Crystal, Space group, System, Theory, Remark, Volume [Å^3/atom], expt.
PdCu5, P-62m, -, PET-MAD-S 1.6 (machine-learned potential), -, 12, -
manganese monogermanide, P6/mmm, without spin polarization, r²SCAN, -, 14, -
Au4In, I4/m, -, r²SCAN, -, 18, -
Hg3AsCl3, Pm, -, r²SCAN, -, 30, -
Be2Hf, P6/mmm, +2.25% uniaxial strain along [11-20], LAK, -, 13, -
UH2O4, Cmce, +1% biaxial strain in the (100) plane, r²SCAN, -, 11, unstrained UH2O4 (Pbca): volume = 12.59 Å³/atom (diffraction)
LaNi2In, P6_3/mmc, -, GGA-PBEsol, -, 19, -
NbMoIr6, P-6m2, -, GGA-PBEsol, -, 14, -
AgAu4Sn, F-43m, -, GGA-PBEsol, -, 19, -
Ga4TaNb3O16, C2, "ε_[001] = -1.2%, uniaxial", HSE, -, 11, -
LaMnWO6, Cc, -, PBE+U, -, 14, -
Na2CdBr4, Cmmm, -1.5% uniaxial strain along [001], HSE, -, 30, -
Sr2Pt3LiAs4, P-4m2, -, r2SCAN+SOC, -, 20, -
Sr3CaO4, Pm-3m, -, PBEsol+U, -, 16, -
Pb2Sn2SeS3, Cmmm, -, MACE-MPA-0 (machine-learned potential), -, 27, -
Fe2Ni7, P-62m, +2.4% biaxial strain in the (10-10) plane, PET-OMat-S (machine-learned potential), -, 11, -
ScWO4, Cmmm, -, HSE, -, 11, -
Hf2Zr2RuRh3, Cm, -, r²SCAN, -, 18, -
MnFe9CoPt, I4/mmm, "I4/mmm site ordering, fraction of unlike pairs = 100%", r²SCAN, -, 12, -
Pt3SSe3Te2, Cm, +2% equibiaxial strain in (001), rev-vdW-DF2, -, 23, -
RbNbS3, Amm2, -, GGA-PBEsol, -, 24, -
Al3Ga2P2As3, Cm, -, SevenNet-0 (machine-learned potential), -, 22, -
ScVNO, P4/mmm, -, GGA-PBEsol, -, 10, -
W3Si4, I4/mmm, -, GGA-PBEsol, -, 14, -
C4H9NS3, P2_12_12_1, -, HSE06+D3, -, 12, -
ZnSb2, P-3m1, -, PET-OMat-S (machine-learned potential), -, 25, -
SrHg3Ga, I4mm, -, GAM, doubtful: it relaxed to a cell whose proportions differ from the given one's by over 8%, 31, -
Tl2Ag2SeS, Pmma, -, MACE-MPA-0 (machine-learned potential), -, 26, -
GeMn2F6, P-31m, -, r²SCAN, -, 14, -
CsMnVF6, P-31m, -, GGA-PBEsol, -, 18, -
Mg6Ir2Ag, P-3m1, -, HSE12s, -, 17, -
Cr4MoN3, P63/mmc, -, GGA-PBEsol, -, 10, -